First-principles data

Gd2S3-type Y2O3 [Pnma] by DFT (r2SCAN) → bulk modulus 156 GPa [measured: Y2O3 (Ia-3): bulk modulus = 148.9 GPa (polycrystal, 99.7% dense, ultrasonic)]
alpha-tantalum by DFT (r2SCAN) → volume 18.1 Å³/atom [measured: volume = 18.01 Å³/atom (diffraction)]
ScHf4N5 [I4/m], (310) surface by DFT (r2SCAN) → work function 1.97 eV
Ga2Se5 [C2/m] by r²SCAN+rVV10 → volume 24.9 Å³/atom
Ga15PbSnSb15 [R3m], (10-11) surface by r²SCAN+rVV10 → surface energy 0.67 J/m2
hexagonal ScCo3Al6Si2 [P6/mmm], (20-21) surface by DFT (r2SCAN) → work function 4.29 eV
MnIr3 [P63/mmc] by DFT (r2SCAN) → density 18.87 g/cm³, energy above competing phases 53 meV/atom, cohesive energy 6.33 eV/atom, states at Fermi level 0.95 per eV per atom
rhombohedral Li2Ni2Ga2Al [R-3m] by DFT (r2SCAN) → bulk modulus 91 GPa